First-principles data

RbLiTa2O6 [R32]
functional: PBEsol
mean electron effective mass: 0.46 electron masses

Cu2InAlO4 [P-3m1], +3.6% uniaxial strain parallel to [1-100]
functional: MACE-MPA-0+D3(BJ) (machine-learned potential)
energy relative to the unstrained cell: 6.166 meV/atom
uniaxial stress, positive in tension: 4.601 GPa

RuCoNiSi6 [P3m1], +1.5% equibiaxial strain in (0001)
functional: r²SCAN
density of states within about 0.2 eV of the Fermi level: 0.349 states/eV per atom

Ta2VSi6 [C222], -3% equibiaxial strain in (001)
functional: PBE
volume: 13.5 Å³ per atom

VW3 [Cmmm], +1.6% equibiaxial strain in (010)
functional: AM05
density of states within about 0.2 eV of the Fermi level: 0.483 states/eV per atom
mean Fermi velocity: 5.935 10⁵ m/s
energy relative to the unstrained cell: 10.69 meV/atom
mean in-plane stress, positive in tension: 7.036 GPa

Mn2CoF9 [P-3m1]
functional: PBE+U
largest spin moment on one atom: 4.020 μB

Si6CGe5 [P3m1]
functional: PBE
volume: 20.2 Å³ per atom

Sn4Si4Te9S3 [P1]
functional: LDA
hole mass (harmonic mean over directions): 0.681 m_e

Mo [Im-3m]
functional: PBEsol
density of states within about 0.2 eV of the Fermi level: 0.615 states/eV per atom
mean Fermi velocity: 8.057 10⁵ m/s
shear modulus (Hill average): 126.4 GPa
Young's modulus (Hill average): 329.8 GPa
elastic constant C11: 496.5 GPa
elastic constant C12: 173.5 GPa
experimental value: shear modulus 120 GPa (bcc), Young's modulus 343 GPa (single crystal or bulk), C11 460 GPa (bcc, single crystal, 298 K), C12 176 GPa (bcc)

ZrO2 [P42/nmc], at 7.5 GPa
functional: HSE06@PBE
computed band gap: 6.04 eV
experimental value: ZrO2 (tetragonal, P42/nmc) at ambient pressure: band gap 5.8 eV

Cu3Au-type MnPd3
functional: PBE
density of states within about 0.2 eV of the Fermi level: 0.958 states/eV per atom
spin polarisation near the Fermi level: -14.95 %
shear modulus (Hill average): 58.59 GPa
Young's modulus (Hill average): 155.8 GPa
elastic constant C11: 197.0 GPa
elastic constant C12: 129.7 GPa

Mg3Zn2Cd3Te8 [Pm]
functional: r²SCAN
mean distance from the Te site to its 4 nearest neighbours: 2.777 Å

Ga2Al2AsN3 [Fmm2]
functional: PBEsol
density: 4.861 g/cm³
mean distance to the nearest neighbour: 1.988 Å
lattice constant a: 6.749 Å
lattice constant b: 6.843 Å
lattice constant c: 9.182 Å
mean distance from the N site to its 4 nearest neighbours: 1.978 Å

Zn4S2SeTe [P3m1]
functional: PET-OMat-S (machine-learned potential)
lowest optical phonon at the zone centre (negative if imaginary): 36.12 cm⁻¹

ordered CdS0.5Se0.5 [P4/mmm], external pressure of 2 GPa
functional: WC
remark: doubtful
density of states within about 0.2 eV of the Fermi level: 0.120 states/eV per atom

Zr2HfTiO8 [P1], +1% equibiaxial strain in (100)
functional: TPSS
hole mass (harmonic mean over directions): 3.122 m_e
energy relative to the unstrained cell: 2.204 meV/atom
mean in-plane stress, positive in tension: 3.568 GPa

HfZrAlN3 [P3m1]
functional: r²SCAN
volume: 10.7 Å³ per atom

BP [P6_3/mmc]
functional: PET-OMat-S (machine-learned potential)
energy relative to the zinc blende structure: 1236 meV/atom

Cd2PCl [R-3m], in the unit cell of Cd2AsCl
functional: PW91
density of states within about 0.2 eV of the Fermi level: 0.172 states/eV per atom
mean Fermi velocity: 4.559 10⁵ m/s

Hf2SnSiO8 [I-4m2], +1.5% equibiaxial strain in (001)
functional: PET-OMAD-S (machine-learned potential)
volume: 12.1 Å³ per atom

KNiGaF6 [Imma]
functional: PBE+U
net magnetic moment: 0.00 μB per atom

MgNb2O6 [P2/c]
functional: PBEsol
mean electron effective mass: 4.09 electron masses

TaNbV3Mn [R3m]
functional: PBE
density of states within about 0.2 eV of the Fermi level: 0.498 states/eV per atom

ordered Hf0.5Zr0.5O2 [Pc], external pressure of 1.5 GPa
functional: PBE
lattice constant a: 5.159 Å
lattice constant b: 5.221 Å
lattice constant c: 5.344 Å
density: 7.808 g/cm³
mean distance to the nearest neighbour: 2.087 Å
shortest distance from Hf to its first shell of neighbours: 2.054 Å

In2NAs [R3m], -3% equibiaxial strain in (0001)
functional: PBE
lowest optical phonon at the zone centre (negative if imaginary): 51.59 cm⁻¹

GeO2 [P41212]
functional: WC
energy relative to the Fd-3m structure: -242.1 meV/atom

ordered ZnS0.5Se0.5 [P6_3mc]
functional: r²SCAN
computed band gap: 1.92 eV

theta-Ni2Si
functional: rev-vdW-DF2
volume: 10.9 Å³ per atom
experimental value: volume 10.51 Å³/atom (diffraction)

ordered Hg0.5Zn0.5Te [P6_3mc]
functional: PET-MAD-S 1.6 (machine-learned potential)
shear modulus (Hill average): 18.07 GPa
Young's modulus (Hill average): 47.49 GPa
elastic constant C11: 64.89 GPa
elastic constant C12: 32.10 GPa
elastic constant C13: 26.99 GPa
elastic constant C33: 82.75 GPa

Ba2TiRuO6 [Pmm2], applied [010]–[100] shear of +2.25%
functional: PBE
density of states within about 0.2 eV of the Fermi level: 0.400 states/eV per atom
largest spin moment on one atom: 0.000 μB

PbSiSe2Te, sheet
functional: LDA
remark: doubtful: it includes the strain energy of another functional's geometry
formation energy: -0.08 eV per atom

CoPtAl2 [P2/m], applied [100]–[010] shear of +1.5%
functional: PBEsol
density of states within about 0.4 eV of the Fermi level: 0.429 states/eV per atom
energy relative to the unstrained cell: 1.053 meV/atom
shear stress: 1.741 GPa